Simulation summary

Within HSEsol+SOC, BaRaTe6 in P-4, tetragonal is found to have a calculated electronic band gap of 1.09 eV.
AuInY in P-62m, hexagonal (lattice fixed to that of YPdIn) was studied in AM05, where its calculated electronic band gap equals 0.00 eV.
CsCl-type cobalt monosilicide in Pm-3m, cubic was studied in GW (G0W0 from PBE), where its calculated electronic band gap equals 0.00 eV.
Within HSE06, zinc gallium selenide in P-42m, tetragonal is found to have a calculated electronic band gap of 2.15 eV. In the lab, ZnGa2Se4 (defective stannite, I-42m) shows a band gap of 2.44 eV (single crystal, 0 K, temperature-dependent optical absorption).